Calculated properties

PBEsol gives MgCu2CoO4 (Pm) an average volume per atom of 11.3 Å³ per atom. PBE gives BiGaNi6 (#25) (biaxially strained by +1.5% in the (010) plane) a strain energy Es of 3.743 meV/atom and a mean biaxial stress (tension positive) of 3.351 GPa. PBE0@PBE predicts that YLaO3 (#156) (under an applied pressure of 2.5 GPa) has a calculated band gap Eg of 6.62 eV. r²SCAN gives TiB (Pnma) an average DOS within approximately ±0.2 eV of the Fermi level of 0.451 states/eV per atom. PBE predicts that Nb3CN2 (#59) (biaxially strained by -1% in the (001) plane) has a distance from carbon to the furthest atom in its first coordination sphere of 2.196 Å and an out-of-plane strain ε⊥ for the (001) orientation of 0.897 %. rigid-ion Morse (force field) predicts that MgO (#225) (+1.6% biaxial strain in (111), no Poisson relaxation) has a strain energy Es of 5.926 meV/atom and a mean biaxial stress (tension positive) of 5.994 GPa. HSE06@PBE gives Ga2Al4PAs5 (Cm) a calculated band gap Eg of 1.82 eV. MACE-MPA-0 (machine-learned potential) predicts that Hg2STe (P3m1) (on the lattice of Cd2STe) has a lowest zone-centre optic mode frequency (negative when imaginary) of 24.75 cm⁻¹. Experiment gives unstrained CrSb2 (marcasite, Pnnm) an ordered moment of 1.94 μB (for Cr, neutron diffraction). PBE gives CrSb2 (#43) (biaxially strained by -1.5% in the (010) plane) an average DOS within approximately ±0.4 eV of the Fermi level of 0.331 states/eV per atom, a maximum local spin moment of 2.575 μB, a strain energy Es of 5.109 meV/atom and a mean biaxial stress (tension positive) of -2.394 GPa. PET-OMat-S (machine-learned potential) predicts that Ga2InSb3 (#186) has an elastic stiffness constant C44 of 19.45 GPa, a Poisson's ratio (Voigt–Reuss–Hill average) of 0.263, a HV (empirical estimate) of 3.412 GPa, a longitudinal sound velocity vl (polycrystalline) of 3.635 km s⁻¹, a transverse acoustic velocity vT in polycrystalline form of 2.061 km s⁻¹ and an elastic Debye temperature θD of 214.4 K. LDA gives Cd2Ni3Co3C2 (#47) a formation energy of -0.03 eV per atom. PBE predicts that WSnO5 (#31) has a calculated lowest direct bandgap of 1.270 eV.